Simulation summary

compound; space group; case; theory; remark; result; experimental value
orthorhombic RuNiSi₂; Pmc2₁; -; PET-OMat-S (machine-learned potential); without LO-TO splitting; highest zone-center phonon 432 cm⁻¹; -
La2ScAlO6; P21/c; -; MACE-MPA-0 (machine-learned potential); -; lowest optical phonon at the zone centre (negative if imaginary) 86.58 cm⁻¹; -
rhombohedral Li₂CoMn₃O₈; R3̄m; +3% uniaxial strain parallel to [112̄0]; DFT-PBE; -; mean transverse strain -0.807 %; -
GdRh5; P6/mmm; on the lattice of GdCo5; r2SCAN+rVV10; -; "density of states within about 0.2 eV of the Fermi level 0.799 states/eV per atom; spin polarisation near the Fermi level 2.83 %"; -
zinc monoselenide; -; at the lattice parameters of ZnS; DFT-PBEsol; -; "mean distance to the nearest neighbour 2.320 Å; mean distance from the Se site to its 4 nearest neighbours 2.320 Å"; -
tetragonal lanthanum aluminium oxide; I4/mcm; -; MACE-MPA-0 (machine-learned potential); -; formation energy -3.46 eV per atom; La2Al2O6 (R-3c): formation enthalpy -3588 kJ/mol, or -3.7185 eV/atom (298 K)
trigonal Al₃NP₂; P3m1; -; rSCAN; -; volume 16.9 Å³ per atom; -
orthorhombic Ni₃Au; Imm2; -; DFT (LDA); -; magnetic moment 0.38 μB per atom; Ni0.75Au0.25 (alloy, Fm-3m): saturation moment per atom 0.32 μB (quenched solid solution, from saturation magnetisation extrapolated to 0 K)
trigonal MoHfC₂; P3̄m1; -; DFT-PBE; -; volume 12.0 Å³ per atom; -
triclinic Mg₂CdZnTe₄; P1; -; PET-OMAD-S (machine-learned potential); -; bulk modulus 38 GPa; -
rhombohedral silver chromium diselenide; R3m; biaxially strained by +1% in the (0001) plane; DFT-PBE; -; magnetic moment 0.75 μB per atom; unstrained AgCrSe2 (hexagonal delafossite-type, polar R3m): saturation moment per atom 0.7 μB (single crystal, in a saturating field, pulsed-field magnetization)
HfZr2N3; Cm; -; DFT-r2SCAN; -; volume 11.9 Å³ per atom; -